Simulation summary

Al7N2P3As2 (Cm), at 3 GPa; HSE06@PBE; computed energy gap 1.57 eV
C3GeSi3Sn (P3m1, #156); PET-OMat-S (machine-learned potential); average volume per atom 14.2 Å^3/atom
gallium aluminum oxide (Ga3AlO6) (Cm, #8), biaxially strained by +3% in the (001) plane; HSE06@PBE; computed min. direct gap 3.713 eV; vs expt.: Al0.5Ga1.5O3 (alloy, monoclinic beta, C2/m): band gap 5.15 eV (film, XPS energy loss onset)
8H-ZnS (P63mc); r2SCAN meta-GGA (remark: without LO-TO splitting); highest-frequency Γ mode without LO–TO splitting 342 cm-1; vs expt.: ZnS (F-43m): highest zone-centre phonon 276.9 cm⁻¹ (inelastic neutron scattering at room temperature)